DFT results

## PtPd2Te3Se3, neutral Se vacancy in a sheet, supercell size: 36 atoms, reference: pure elements
GAM results
remark: doubtful: it includes the strain energy of another functional's geometry
formation energy: 0.13 eV

## In2Ga6N7As in P3m1, neutral In vacancy (site 1 of 2), supercell size: 48 atoms, reference: pure elements
LDA results
remark: doubtful: it includes the strain energy of another functional's geometry
formation energy: 5.39 eV

## Mg2GeSiN4 in Pmn21
LDA (VWN) results
calculated band gap: 2.57 eV

## Ti3Sn in Pm-3m, As substituting for Ti, 1 in 24
PET-OMAD-S (machine-learned potential) results
substitution energy: -0.97 eV

## BaPdO3 in P63mc
r2SCAN+D3(BJ) results
formation energy: -1.67 eV/atom

## Si2GeSn in R-3m, Si-site In (next to 1 Si and 3 Sn), on 1 of 16 sublattice sites
LAK results
density of states within about 0.4 eV of the Fermi level: 0.076 states/eV per atom

## Ca4SmB3O10 in Cm, neutral O vacancy (site 6 of 6), simulation box of 36 atoms
HSE06 results
calculated gap between filled and empty levels: 1.405 eV
net spin moment of the cell: 10 μB
largest spin moment on one atom: 4.907 μB

## CdZn5S3Se3 in Cm, Zn-site B (site 3 of 5), on 1 of 15 sublattice sites
PBEsol results
remark: doubtful
substitution energy: 3.06 eV

## UTcC2 (001) surface in Pnma, 16.4 Å thick film
HSEsol results
work function: 4.89 eV

## ScAsO3 in R3m, Si substituting for As, 1 in 7
PBEsol results
net spin moment of the cell: 1 μB
largest spin moment on one atom: 0.282 μB

## Ba5Ta4O15 in P-3m1, Ta-site In (3-fold site), on 1 of 4 sublattice sites
r2SCAN results
calculated widest gap near the Fermi level: 2.176 eV
calculated gap between filled and empty levels: 0.052 eV
experimental value: undoped Ba5Ta4O15 (P-3m1): band gap 3.98 eV (powder, UV-vis diffuse reflectance)

## Cu2SnBr6 in R-3
rVV10 results
bulk modulus: 21 GPa

## Ta3W2Mo3 in Immm
BLYP results
remark: doubtful: it includes the strain energy of another functional's geometry
formation energy: -0.14 eV/atom

## TiCu2Al in Fm-3m, Sb substituting for Cu, 1 in 16
LDA results
density of states within about 0.4 eV of the Fermi level: 0.531 states/eV per atom

## Ba2Mg2Sb3 in P-1, neutral Mg vacancy (site 1 of 2), simulation box of 28 atoms
r2SCAN+D4 results
remark: doubtful: the moment doesn't fit the electron count, so bands are partly filled on this k-mesh
calculated widest gap near the Fermi level: 0.520 eV
calculated gap between filled and empty levels: 0.000 eV

## Au3InSb2 (100) surface in I4/mmm, 4.0 Å thick film
PBEsol results
surface energy: 0.56 J/m2

## TaPt in P4/nmm, neutral Ta-on-Pt antisite, 32-atom cell, Pt-rich
HSE06 results
remark: doubtful: it includes the strain energy of another functional's geometry
formation energy: 4.17 eV

## LuAgSn, slab model of the (10-10) surface, around 8 angstroms thick, outermost silver swapped out for gold
PBEsol results
density of states within about 0.2 eV of the Fermi level: 0.682 states/eV per atom

## MgYRh in Pnma, Zn substituting for Mg, 1 in 8
MACE-MPA-0 (machine-learned potential) results
substitution energy: -0.13 eV

## WPd5Cu4 (101) surface in P4/mmm, 11.0 Å thick film
PBEsol results
work function: 4.78 eV

## KPbF2Br in Cmcm
SCAN+rVV10 results
calculated band gap: 4.32 eV

## Pd3Al in P4/mbm
HSE06 results
density of states within about 0.4 eV of the Fermi level: 0.387 states/eV per atom

## LaPdGa in P-62m
r2SCAN results
density of states within about 0.4 eV of the Fermi level: 0.586 states/eV per atom

## In3AlP2As2 in Cmm2
r2SCAN results
formation energy: -0.44 eV/atom

## LaRh4Sn6 in I-42m, (001) surface, 14.4 Å film
HSEsol results
work function: 4.76 eV

## cuprite copper(I) oxide (311) surface, 7.6 Å thick film
PBEsol results
surface energy: 1.19 J/m2

## IrFe3Ru5 in Imm2
PBEsol results
volume: 12.6 Å³/atom

## Zr2TiGeO8 in P1
HISS results
calculated widest gap near the Fermi level: 5.546 eV
calculated gap between filled and empty levels: 5.546 eV

## CaCu2Al2 in P4/nmm
MS-PBEl results
remark: doubtful: it includes the strain energy of another functional's geometry
formation energy: -0.25 eV/atom

## EuPtGe (001) surface in P213, 12.9 Å thick film
HSE06 results
density of states within about 0.2 eV of the Fermi level: 0.374 states/eV per atom
spin polarisation near the Fermi level: 9.09 %
largest spin moment on one atom: 6.969 μB

## KPdH in Cmcm, neutral Pd vacancy, 36-atom cell, from the pure elements
r2SCAN+D3(BJ)-ATM results
formation energy: 0.40 eV

## Sr3Al2O6 in I4/mmm
HSE06 results
lattice constant a: 3.744 Å
lattice constant c: 20.16 Å
density: 4.851 g/cm³
mean distance to the nearest neighbour: 2.033 Å
shortest distance between two atoms: 1.790 Å